Computed values

1. SrCaZnN$_2$ in Cmcm: PBEsol atomic volume 17 Å³/atom
2. Mg3SeTe2 in Immm: PBEsol atomic volume 24 Å³/atom
3. cubic BaZrO3 in Pm-3m: LDA atomic volume 14 Å³/atom [measured: volume = 14.73 Å³/atom (diffraction)]
4. Cs$_2$Rb$_3$KBr$_6$ in Cmmm: PBE atomic volume 38 Å³/atom
5. ZrSSe in C2/m: LDA atomic volume 22 Å³/atom
6. VBC in P$\bar{6}$m2: LDA atomic volume 7 Å³/atom
7. SiGe in I-4m2: PBEsol atomic volume 21 Å³/atom
8. LaYGa$_2$O$_6$ in I$\bar{4}$2m: LDA atomic volume 11 Å³/atom
9. anatase-type ZrO$_2$: LDA atomic volume 14 Å³/atom [measured: ZrO2 (P21/c): volume = 11.88 Å³/atom (diffraction)]
10. PbSnSeTe in R3m: r2SCAN atomic volume 31 Å³/atom
11. Ta$_5$MoC$_6$ in C2/m: PET-OMat-S (machine-learned potential) atomic volume 11 Å³/atom
12. Ta$_2$MoCo in Fm$\bar{3}$m: EAM (force field) atomic volume 16 Å³/atom
13. RuIr in R-3m: PBEsol atomic volume 14 Å³/atom
14. CdZn$_3$O$_4$ in Pm: LDA atomic volume 12 Å³/atom
15. Ge1 Hf1 O10 W2 in Pmm2: PBEsol atomic volume 13 Å³/atom
16. InAlP$_2$ in Pmn2$_1$: PBEsol atomic volume 23 Å³/atom
17. ZrTi$_3$O$_8$ in I$\bar{4}$2m: LDA atomic volume 10 Å³/atom
18. HfTiC in R3m: PBEsol atomic volume 14 Å³/atom
19. B19′ NiTi: PET-OMat-S (machine-learned potential) atomic volume 14 Å³/atom [measured: volume = 13.70 Å³/atom (diffraction)]
20. InGaSeTe in Cm: PBE+D3(BJ) atomic volume 30 Å³/atom
21. ZrTiN$_2$Cl$_2$ in P2/m: PBE+D3(BJ) atomic volume 16 Å³/atom
22. Si5Ge3 in P-43m: WC atomic volume 21 Å³/atom
23. HfZrSe$_4$ in C2/m: r2SCAN+D3(BJ) atomic volume 25 Å³/atom
24. Ca4SiIBr3 in P-43m: LDA atomic volume 35 Å³/atom
25. L12 AuCu$_3$ in Pm$\bar{3}$m: EAM (force field) atomic volume 13 Å³/atom [measured: volume = 13.08 Å³/atom (diffraction)]
26. MgZnO$_2$ in P3m1: vdW-DF2 atomic volume 13 Å³/atom
27. Hf8AlGe3 in P422: PBEsol atomic volume 19 Å³/atom
28. PdNiSi$_2$ in P2$_1$/m: PBE atomic volume 14 Å³/atom
29. Ti$_2$OS$_2$ in P$\bar{6}$m2: SevenNet-l3i5 (machine-learned potential) atomic volume 16 Å³/atom
30. Si$_2$GeSn in P3m1: PET-MAD-S 1.6 (machine-learned potential) atomic volume 24 Å³/atom
31. Zr$_3$Si$_3$N$_8$ in R3: PET-OMat-S (machine-learned potential) atomic volume 12 Å³/atom
32. Sn3PbS4 in Pm-3m: PBEsol atomic volume 24 Å³/atom